Calculations on Cr4AlPbC2 (P-6m2) (using the Cr4AlGeC2 cell parameters) with LAK yield a magnetic moment of 0.61 μB/atom. Calculations on zinc-blende gallium monoarsenide (F-43m) (+4.5% strain applied along the [110] axis) with DFT-LDA yield a calculated band gap of 0.16 eV. Experiment gives unstrained GaAs (zincblende, F-43m) a band gap of 1.42 eV (297 K, earlier measurement quoted from literature). Calculations on In3P2As (I-4m2) (+0.8% (100) biaxial strain) with HSE06 hybrid DFT yield a calculated smallest direct gap of 0.926 eV. Calculations on CdHgSeTe (R3m) (+2% (0001) biaxial strain) with Stillinger-Weber (force field) yield a volume of 31.4 Å³/atom.